{"compound": "TiTa3C2 (titanium tantalum carbide)", "space_group": "C2/m, no. 12", "method": "PET-MAD-S 1.6 (machine-learned potential)", "lowest q = 0 optical phonon frequency ν_opt (minus sign if imaginary) [cm⁻¹]": 121.2}
{"compound": "Ni-Cu-In compound Ni4CuIn", "space_group": "F-43m, no. 216", "method": "r²SCAN", "heat of formation [eV/atom]": 0.05}
{"compound": "CuInSb (copper indium antimonide)", "space_group": "I4mm, no. 107", "method": "MS-B86bl", "calculated band-gap energy [eV]": 0.00}
{"compound": "C6H21AlN3P", "space_group": "Cc, no. 9", "method": "rVV10", "remark": "doubtful", "hole effective mass m_h* harmonically averaged over directions [m0]": 5.405}
{"compound": "Ta-W-Co-Cu compound TaWCo3Cu", "space_group": "R3m, no. 160", "method": "PET-OMat-S (machine-learned potential)", "atomic volume [Å^3/atom]": 12.6}
{"compound": "silver orthophosphate (Ag3PO4)", "space_group": "P-43n, no. 218", "system": "+2.25% biaxial strain parallel to (001)", "method": "HSE06", "calculated direct gap E_g,dir [eV]": 1.872, "median optical transition energy E_med [eV]": 10.50, "energy difference ΔE with respect to the unstrained lattice [meV/atom]": 3.594, "mean biaxial stress (tension positive) [GPa]": 1.962}
{"compound": "zinc metastannate (ZnSnO3)", "space_group": "R32, no. 155", "method": "PBEsol", "hole effective mass m_h* harmonically averaged over directions [m0]": 1.606, "polycrystalline shear modulus in the Voigt-Reuss-Hill approximation [GPa]": 56.13, "Hill-averaged Young's modulus [GPa]": 151.8, "second-order elastic constant C11 [GPa]": 273.4, "second-order elastic constant C12 [GPa]": 153.8}
{"compound": "trirutile Ta2VO6", "system": "+2% biaxial strain parallel to (100)", "method": "MACE-MPA-0 (machine-learned potential)", "remark": "not the ground state", "atomic volume [Å^3/atom]": 12.2, "expt.": "unstrained Ta2VO6 (P42/mnm): volume = 11.05 Å³/atom (diffraction)"}
{"compound": "Pd-Au-Cu compound Pd6AuCu", "space_group": "P4/mmm, no. 123", "system": "+2.4% strain along [001], no Poisson relaxation", "method": "MACE-MPA-0 (machine-learned potential)", "energy difference ΔE with respect to the unstrained lattice [meV/atom]": 4.808, "uniaxial tensile stress (negative in compression) [GPa]": 4.086}
{"compound": "Rb2LiNF6", "space_group": "Fm-3m, no. 225", "method": "PET-MAD-S 1.6+D3(BJ) (machine-learned potential)", "atomic volume [Å^3/atom]": 12.8}
{"compound": "KZn2BO3F2", "space_group": "R32, no. 155", "method": "SevenNet-l3i5 (machine-learned potential)", "remark": "without LO-TO splitting", "top zone-centre optical mode [cm⁻¹]": 1231}
{"compound": "NaSbV4O12", "space_group": "P-1, no. 2", "system": "+3% biaxial strain parallel to (001)", "method": "PBEsol", "effective mass of electrons [m0]": 3.04}